Simulation summary

monoclinic ordered Cs0.2K0.4Rb0.4F (C2/m) (-3% axial strain in the [001] direction) was studied in r2SCAN meta-GGA, where its unit-cell parameter a equals 13.20 angstrom, its b-axis lattice constant equals 3.976 angstrom, its cell length c equals 9.387 angstrom, its mass per unit volume equals 3.658 g/cm^3, its mean NN distance equals 2.713 angstrom and its shortest bond length from K to its first coordination sphere equals 2.648 angstrom.

Ba2AgAs (R3m) was studied in DFT-LDA, where its calculated band gap equals 0.7 eV.

cubic Au3TaSe4 (P-43m) was studied in DFT-LDA, where its lowest q = 0 optical phonon frequency ν_opt (minus sign if imaginary) equals 33.55 1/cm.

tetragonal ordered Cd1.5Zn0.5In (P4/mmm) was studied in r2SCAN meta-GGA, where its mass per unit volume equals 7.987 g/cm^3, its mean NN distance equals 3.022 angstrom, its unit-cell parameter a equals 3.149 angstrom, its cell length c equals 13.26 angstrom and its average distance from the Cd site to its first coordination shell equals 3.174 angstrom.

hexagonal La2Pd2SiAs (P-6m2) was studied in vdW-DF-cx, where its DOS within ~0.2 eV of EF equals 0.539 states/eV per atom.

B19 VPt (Pmma) was studied in WC, where its DOS within ~0.2 eV of EF equals 0.949 states/eV per atom and its average band velocity magnitude at EF equals 3.327 10⁵ m/s.

Within r2SCAN meta-GGA, defect chalcopyrite cadmium indium telluride (remark: without LO-TO splitting) is found to have a top zone-centre optical mode of 172 1/cm. Measurements on CdIn2Te4 (I-42m) find a highest zone-centre phonon of 169 cm⁻¹ (infrared reflectivity).

Within HSE06+D3, monoclinic zirconium trisulfide (ZrS3) (P21/m) (-1% axial strain in the [100] direction) is found to have a unit-cell parameter a of 5.072 angstrom, a b-axis lattice constant of 3.625 angstrom, a cell length c of 9.176 angstrom, a mass per unit volume of 3.714 g/cm^3, a mean NN distance of 2.322 angstrom and a shortest bond length from Zr to its first coordination sphere of 2.597 angstrom. Experimentally, ZrS3 (P21/m) has a = 5.124, b = 3.624, c = 8.98 Å (diffraction, on the paper's own axes). Experimentally, unstrained ZrS3 (P21/m) has a density of 3.82 g/cm³.

orthorhombic Al2Cu (Pmmm) was studied in DFT-LDA, where its DOS within ~0.2 eV of EF equals 0.302 states/eV per atom.

trigonal PbBe7S5Se3 (P3m1) was studied in GGA-PBEsol, where its formation enthalpy equals -0.8 eV/atom.

Within r2SCAN meta-GGA, monoclinic Mg2NbO3 (C2/m) is found to have a volume of 10 Å³/atom.

tetragonal RbLiTeO4 (I-4) was studied in GGA-PBEsol, where its formation enthalpy equals -1.5 eV/atom.